{"formula": "6H-silicon carbide", "sg": "P6₃mc", "case": "started as P63mc", "experiment": "shear modulus = 194 GPa (6H, ceramic, representative of fully dense polycrystal), Young's modulus = 450 GPa (α (6H)), C11 = 500 GPa (6H, 300 K, ultrasonic resonance), C12 = 111 GPa (6-layer polytype, single crystal, 300 K), C13 = 52 GPa (6H)", "xc": "DFT-LDA", "modulus of rigidity (Hill average) [GPa]": 191.5, "VRH-averaged elastic modulus E [GPa]": 448.9, "stiffness matrix element C11 [GPa]": 508.1, "stiffness matrix element C12 [GPa]": 118.2, "stiffness matrix element C13 [GPa]": 59.48}
{"formula": "c-zirconium dioxide", "experiment": "Young's modulus = 210 GPa (cubic), C12 = 110 GPa (cubic, single crystal, Y2O3-stabilised, 4-20 wt% Y2O3), C44 = 60 GPa (cubic, single crystal, Y2O3-stabilised, 4-20 wt% Y2O3), Poisson's ratio = 0.31 (cubic, 298 K); ZrO2 (monoclinic, P21/c): shear modulus = 96.5 GPa", "xc": "DFT (PBE)", "modulus of rigidity (Hill average) [GPa]": 102.9, "VRH-averaged elastic modulus E [GPa]": 269.4, "stiffness matrix element C12 [GPa]": 93.88, "stiffness matrix element C44 [GPa]": 60.18, "Voigt-Reuss-Hill Poisson ratio ν_VRH": 0.310}
{"formula": "cristobalite-type aluminium phosphate", "sg": "I4̄", "experiment": "AlPO4 (α-quartz type, P3121): shear modulus = 33.02 GPa (298 K, Hill average from single-crystal constants, ultrasonic pulse)", "xc": "DFT-LDA", "modulus of rigidity (Hill average) [GPa]": 19.69, "VRH-averaged elastic modulus E [GPa]": 43.24, "stiffness matrix element C11 [GPa]": 61.85, "stiffness matrix element C12 [GPa]": -28.01, "stiffness matrix element C13 [GPa]": 11.92}
{"formula": "Fe (iron)", "sg": "Fm3̄m", "experiment": "Fe (Im-3m): shear modulus = 80 GPa (99.9+% purity); Fe (α, bcc, Im-3m): Young's modulus = 207 GPa (298 K), Poisson's ratio = 0.28", "xc": "MACE-MPA-0 (machine-learned potential)", "modulus of rigidity (Hill average) [GPa]": 75.61, "VRH-averaged elastic modulus E [GPa]": 162.4, "stiffness matrix element C11 [GPa]": 113.8, "stiffness matrix element C12 [GPa]": 38.33, "stiffness matrix element C44 [GPa]": 120.0, "Voigt-Reuss-Hill Poisson ratio ν_VRH": 0.074}
{"formula": "Co₂PtFe₃", "sg": "P4/mmm", "xc": "PET-OMat-S (machine-learned potential)", "modulus of rigidity (Hill average) [GPa]": 74.94, "VRH-averaged elastic modulus E [GPa]": 198.5, "stiffness matrix element C11 [GPa]": 259.6, "stiffness matrix element C12 [GPa]": 139.0, "stiffness matrix element C13 [GPa]": 162.3, "stiffness matrix element C33 [GPa]": 252.1}
{"formula": "Ti₂NbHfO₈", "sg": "Cmmm", "xc": "SevenNet-l3i5 (machine-learned potential)", "modulus of rigidity (Hill average) [GPa]": 85.75, "VRH-averaged elastic modulus E [GPa]": 225.6}
{"formula": "Pb₃GeSn₂", "sg": "P3m1", "xc": "PET-OMat-S (machine-learned potential)", "modulus of rigidity (Hill average) [GPa]": 10.96, "VRH-averaged elastic modulus E [GPa]": 29.33, "stiffness matrix element C11 [GPa]": 47.27, "stiffness matrix element C12 [GPa]": 24.35, "stiffness matrix element C13 [GPa]": 18.73, "stiffness matrix element C33 [GPa]": 53.92}
{"formula": "AlGaInP₃", "sg": "Imm2", "xc": "GFN1-xTB (tight binding)", "modulus of rigidity (Hill average) [GPa]": 32.88, "VRH-averaged elastic modulus E [GPa]": 85.59, "Voigt-Reuss-Hill Poisson ratio ν_VRH": 0.301, "empirical-model Hv [GPa]": 4.965, "aggregate compressional wave velocity VP [km s⁻¹]": 5.638, "S-wave velocity of the polycrystalline material [km s⁻¹]": 3.005}